{"formula": "PdCaO₃", "sg": "No. 186", "xc": "PBEsol", "hole mass (harmonic mean over directions) [m_e]": 1.997}
{"formula": "Ag2LiGaF6", "sg": "Fm-3m", "xc": "PBEsol", "shear modulus (Hill average) [GPa]": 27.50, "Young's modulus (Hill average) [GPa]": 73.17, "elastic constant C11 [GPa]": 104.3, "elastic constant C12 [GPa]": 55.55, "elastic constant C44 [GPa]": 29.81}
{"formula": "bismuth oxyfluoride", "sg": "No. 166", "case": "in the unit cell of ErOF", "xc": "PBEsol+U", "calculated band gap [eV]": 2.6, "experiment": "unstrained BiOF (P4/nmm): band gap = 3.93 eV (powder, diffuse reflectance)"}
{"formula": "SrC2-II", "sg": "C2/c", "xc": "r2SCAN", "remark": "without LO-TO splitting", "highest zone-center phonon [cm-1]": 1914, "experiment": "SrC2 (I4/mmm): highest zone-centre phonon = 1850 cm⁻¹ (powder)"}